HSEsol run on Mg12Se24SnZn11 (Pm, No. 6) finished: formation enthalpy = -1.08 eV per atom
r²SCAN run on B2Be2Nb3 (Immm, No. 71) finished: formation enthalpy = -0.62 eV per atom
r²SCAN run on RuTh2 (C2/m, No. 12) finished: formation enthalpy = -0.40 eV per atom
r²SCAN run on Th5PSe4 (I4/mmm) finished: formation enthalpy = -1.74 eV per atom
r²SCAN run on ordered Hf0.5Zr1.5C (R-3m, No. 166) finished: formation enthalpy = -0.75 eV per atom
r²SCAN run on C6MoTi10W (Cm, No. 8), non-spin-polarized finished: formation enthalpy = -0.68 eV per atom
r²SCAN run on Ag2CdSc (Fm-3m, No. 225) finished: formation enthalpy = -0.24 eV per atom
r²SCAN run on BeCl4Cu2 (I-42m, No. 121) finished: formation enthalpy = -1.02 eV per atom
r2SCAN+rVV10 run on ClZr (R-3m, No. 166) finished: formation enthalpy = -1.59 eV per atom; vs observed: formation enthalpy = -63 kcal/mol (single crystal, 298.15 K)
r²SCAN run on Hf4N5Na (Immm, No. 71) finished: formation enthalpy = -1.73 eV per atom
r²SCAN run on MgRh3Ti2 (P4/mmm, No. 123) finished: formation enthalpy = -0.82 eV per atom
r²SCAN run on GaY (Cmcm, No. 63) finished: formation enthalpy = -0.76 eV per atom; vs observed: formation enthalpy = -140 kJ/mol (powder, high-temperature direct synthesis calorimetry)
r²SCAN run on Al6Zr5 (Cmmm, No. 65) finished: formation enthalpy = -0.53 eV per atom
r²SCAN run on Fe3Ni2 (P4/mmm, No. 123) finished: formation enthalpy = -0.07 eV per atom
r2SCAN+rVV10 run on SrAgTeF (P4/nmm) finished: formation enthalpy = -2.17 eV per atom
HSE run on CaFeLaO4 (I4mm, No. 107) finished: formation enthalpy = -2.76 eV per atom
r²SCAN run on Rb2LiVO4 (Cmc21) finished: formation enthalpy = -2.44 eV per atom
r²SCAN run on Sb8Te3 (R-3m, No. 166) finished: formation enthalpy = -0.05 eV per atom
r2SCAN+rVV10 run on Ca3PbTe4 (Cmmm, No. 65) finished: formation enthalpy = -1.55 eV per atom
r²SCAN run on orthorhombic perovskite CaIrO3 finished: formation enthalpy = -1.86 eV per atom
r²SCAN run on As3Ca2Mg2Ni (P6_3/mmc, No. 194) finished: formation enthalpy = -1.01 eV per atom
r²SCAN run on Ti3Al (P63/mmc), no spin finished: formation enthalpy = -0.30 eV per atom; vs observed: Ti3Al (P63/mmc): formation enthalpy = -0.2602 eV/atom (300 K)
HSE run on AlCNSi (Pmc2_1, No. 26) finished: formation enthalpy = -0.86 eV per atom
r2SCAN+rVV10 run on Tl5Nb2S4Br9 (Immm) finished: formation enthalpy = -0.98 eV per atom
r2SCANh run on LiNiO4Sn (Imma, No. 74) finished: formation enthalpy = -1.69 eV per atom
r2SCAN+rVV10 run on Ag2CdSiO4 (I-4) finished: formation enthalpy = -1.49 eV per atom
r²SCAN run on Ca3Ge4 (P6_3/m, No. 176) finished: formation enthalpy = -0.66 eV per atom
r2SCAN+rVV10 run on Hg7Cd24PdTe32 (P2) finished: formation enthalpy = -0.41 eV per atom
r2SCAN+rVV10 run on ordered Ta0.5Nb2.5C2 (C2/m, No. 12) finished: formation enthalpy = -0.63 eV per atom
r²SCAN run on Ge3Nd2Rh (Pmm2, No. 25) finished: formation enthalpy = -0.88 eV per atom
r²SCAN run on B2BaRh2 (I4/mmm, No. 139) finished: formation enthalpy = -0.58 eV per atom
r2SCAN+rVV10 run on Cl9Cs3Hg2Mn (R-3m, No. 166) finished: formation enthalpy = -1.66 eV per atom